{"compound": "(100) β-AlGaO₃ surface", "system": "5.9 Å film", "method": "DFT-PBE", "electron affinity (EA) [eV]": 3.92}
{"compound": "Ge₄SSeTe₂", "space_group": "Pm, #6", "system": "isolated sheet, 2 layers", "method": "rev-vdW-DF2", "average nearest-neighbor distance [Å]": 2.585, "thickness t measured between outermost atomic centres [Å]": 19.72, "average interlayer distance d [Å]": 11.36}
{"compound": "LiMn₂NaS₄", "space_group": "Pmm2, #25", "method": "DFT-r2SCAN", "remark": "not the ground state; doubtful: it includes the strain energy of another functional's geometry", "formation enthalpy [eV/atom]": -1.13}
{"compound": "(0001) hexagonal close-packed palladium surface", "system": "11.4 Å film", "method": "DFT (LDA)", "WF [eV]": 5.76, "experiment": "Pd (Fm-3m): work function 5.12 eV (given as chemical potential of solid metal)"}
{"compound": "(11-20) wurtzite GeSi surface", "space_group": "P6₃mc, #186", "system": "9.8 Å film, hydrogen-capped", "method": "DFT-r2SCAN", "theoretical direct gap E_g,dir [eV]": 2.103}
{"compound": "Mg₂O₆SiSn", "space_group": "R3, #146", "system": "antimony-for-silicon substitution (Sb_Si), 1 in 4", "method": "DFT-PBEsol", "remark": "doubtful", "substitutional energy [eV]": 5.54}
{"compound": "B1 lithium chloride", "method": "DFT-PBEsol", "cell length a [Å]": 5.063, "D_calc [g/cm^3]": 2.169, "average nearest-neighbor distance [Å]": 2.532, "avg. distance from Li to its 6 NNs [Å]": 2.532, "experiment": "a = 5.13 Å (cF8), density 2.07 g/cm³ (cubic, 298 K)"}
{"compound": "diamond cubic silicon", "space_group": "Fd-3m, #227", "method": "DFT (LDA)", "cell volume per atom [Å³ per atom]": 19.8, "experiment": "volume 20.02 Å³/atom (298 K, diffraction)"}
{"compound": "YScO3", "space_group": "R-3", "method": "DFT (LDA)", "remark": "doubtful: it includes the strain energy of another functional's geometry", "formation enthalpy [eV/atom]": -3.90}
{"compound": "GeSb2Se2Te2", "space_group": "R3m", "method": "rev-vdW-DF2", "cell volume per atom [Å³ per atom]": 28.5}
{"compound": "Sr2TiSnO6", "space_group": "I4/m", "system": "(100) surface, 8.4 Å film", "method": "MACE-MPA-0 (machine-learned potential)", "E_surf [J/m2]": 1.01}
{"compound": "(100) CoNiSi₄ surface", "space_group": "C2/m, #12", "system": "6.2 Å film", "method": "r2SCAN+rVV10", "remark": "doubtful: it includes the strain energy of another functional's geometry", "E_surf [J/m2]": 1.68}
{"compound": "GeSiTi", "space_group": "C2/c, #15", "method": "MACE-MPA-0 (machine-learned potential)", "cell volume per atom [Å³ per atom]": 15.0}
{"compound": "(100) C₆Nb₃Ta₂W surface", "space_group": "C2/m, #12", "system": "4.7 Å film", "method": "DFT-r2SCAN", "WF [eV]": 4.06}
{"compound": "gupeiite (triiron silicide)", "system": "(110) slab, 7.8 Å film", "method": "PET-OMat-S (machine-learned potential)", "E_surf [J/m2]": 2.17}
{"compound": "CGe₃Si₂", "space_group": "Cm, #8", "system": "bismuth-for-germanium substitution (Bi_Ge) (next to 1 C), 1 in 18", "method": "optB86b-vdW", "remark": "doubtful: it includes the strain energy of another functional's geometry", "substitutional energy [eV]": 1.72}